Calculated properties

C2 Ta1 V1 (I4_1/amd, tetragonal), neutral missing vanadium atom, 32 atoms per supercell by GGA-PBEsol → average nearest-neighbor outward relaxation at the defect site 0.046 Å, maximum atomic displacement in the host lattice 0.101 Å
hexagonal InGaO3(10-10) surface (P6_3/mmc, hexagonal), film thickness 11.5 Å by GGA-PBE (remark: doubtful: it includes the strain energy of another functional's geometry) → surface energy 0.90 J m-2
tin dioxide (Pbca, orthorhombic), neutral missing oxygen atom (site 2 of 2), Sn-rich case, periodic cell with 48 atoms by GGA-PBEsol → ΔEf 1.26 eV
Al2 In1 N6 Y3 (P31m, trigonal), neutral nitrogen self-interstitial, 36 atoms per supercell by GGA-PBEsol → net μ_spin per cell 1 μB, largest local magnetic moment (spin contribution) 0.306 μB
Co3 Ge1 Si2 Ti3 (P-62m, hexagonal), substitutional antimony on the silicon site, with 16.7% antimony by optB86b-vdW → electronic density of states near the Fermi level (within about 0.4 eV) 0.772 states/eV per atom
Ge1 Mg2 N4 Si1 (Pc, monoclinic), substitutional oxygen on the nitrogen site (site 3 of 4), sublattice concentration 1/16 by GGA-PBE → substitutional energy -0.96 eV
Mo1 W1 (Cmmm, orthorhombic) by vdW-DF-C09 (remark: doubtful) → electronic density of states near the Fermi level (within about 0.4 eV) 0.556 states/eV per atom
Ge1 Si4 (Cm, monoclinic), neutral silicon self-interstitial, Si-rich case, periodic cell with 30 atoms by BLYP (remark: doubtful: it includes the strain energy of another functional's geometry) → ΔEf 4.82 eV
Cu2ZnHfS4 (I-4), neutral Zn-on-Hf antisite, 32-atom cell by GGA-PBEsol → calculated widest gap in the density of states around EF 1.359 eV, calculated energy gap between occupied and unoccupied states 0.000 eV
CoCuAl2 (P4/mmm) by DFT-LDA (remark: doubtful: it includes the strain energy of another functional's geometry) → formation energy -0.46 eV/atom
O5 Ta1 V1 (P2/m, monoclinic) by GGA-PBEsol → cell volume per atom 15.7 Å3/atom; vs experimental value: O5 Ta1 V1 (Pnma): volume 16.19 Å³/atom (diffraction)
fcc platinum by revPBE → calculated electronic band gap 0.00 eV; vs experimental value: band gap 0 eV (a metal, no gap)
Fe1 Ni3, (111) film, approx. thickness 8 Å, Pd instead of the outermost Ni by GGA-PBEsol → work function 5.25 eV
white tin (tin) by GGA-PBE → electronic density of states near the Fermi level (within about 0.4 eV) 0.506 states/eV per atom
disilicon dinitride oxide, (110) film, around 14 Å in thickness by HSE06@PBE → calculated electronic band gap 5.28 eV
TiSi (Cmmm), (010) surface, 12.6 Å film by PET-OMAD-S (machine-learned potential) → surface energy 1.27 J m-2
tungsten trisulfide (P4/ncc, tetragonal), sheet, 1-layer slab by HSE → EA 4.51 eV
Ge6 Si1 Sn5 (P31m, trigonal), neutral missing tin atom (site 2 of 2), 36-atom host supercell, chemical potentials taken from the elemental phases by PET-OMat-S (machine-learned potential) → ΔEf 1.89 eV
BN (P-6m2), neutral B vacancy (site 2 of 2), 36-atom cell, B-rich by rev-vdW-DF2 → ΔEf 10.00 eV
Fe3Ni20B6 (Fm-3m), Pt substituting for Ni (3-fold site), 1 in 20 by GGA-PBE → net μ_spin per cell 12.63 μB, largest local magnetic moment (spin contribution) 3.143 μB
Ge1 N4 Si2 (Pm, monoclinic), neutral missing nitrogen atom (site 6 of 8), 28 atoms per supercell by GGA-PBEsol (remark: doubtful) → net μ_spin per cell 0.402 μB, largest local magnetic moment (spin contribution) 0.039 μB
niobium diselenide (P6_3/mmc, hexagonal) by PBE+D3(BJ) → cell volume per atom 21.2 Å3/atom; vs experimental value: volume 21.44 Å³/atom (diffraction)
Bi1 I6 Sb1, sheet by PBE0@PBE → EA 3.52 eV
In1 Se1 Te1 Y1(11-20) surface (R3m, rhombohedral), film thickness 6.3 Å by GGA-PBEsol → surface energy 0.59 J m-2
C2 Ge1 Si2 Sn1(11-20) surface (P3m1, trigonal), film thickness 5.2 Å by GGA-PBEsol → average nearest-neighbor distance 1.969 Å, film thickness (nucleus to nucleus) 4.836 Å, closest atom–atom distance 1.655 Å
Ag1 Au1 Nb2 Sc2 (Cm, monoclinic) by GGA-PBE → closest atom–atom distance 2.949 Å
In3AlSb3P (Pmm2) by GGA-PBE → ρ 4.997 g/cm³, average nearest-neighbor distance 2.665 Å, length of lattice vector a 4.459 Å, b 9.044 Å, c-axis length 6.326 Å, average nearest-neighbor distance around P (CN = 4) 2.574 Å
rutile magnesium fluoride (P4_2/mnm, tetragonal), neutral missing magnesium atom, -1.6% biaxial strain in the (001) plane, 24-atom supercell by GGA-PBE (remark: doubtful: the moment doesn't fit the electron count, so bands are partly filled on this k-mesh) → net μ_spin per cell 1.104 μB, largest local magnetic moment (spin contribution) 0.176 μB
hafnium titanate (P2_1/m, monoclinic), neutral hydrogen interstitial, 24-atom host supercell, chemical potentials taken from the elemental phases by GGA-PBE → ΔEf 1.47 eV
beta-GaSe (P63/mmc), sheet, 2 layers by rev-vdW-DF2 → energy of cleavage 0.25 J m-2
Cu1 O2 Sn1 (P4mm, tetragonal), sheet, 2 layers thick by DFT-LDA (remark: doubtful) → electronic density of states near the Fermi level (within about 0.2 eV) 0.453 states/eV per atom
Cd1 Rh2 Sn1 (Fm-3m, cubic) by GGA-PBEsol → length of lattice vector a 6.366 Å, ρ 11.25 g/cm³, average nearest-neighbor distance 2.757 Å, closest atom–atom distance 2.757 Å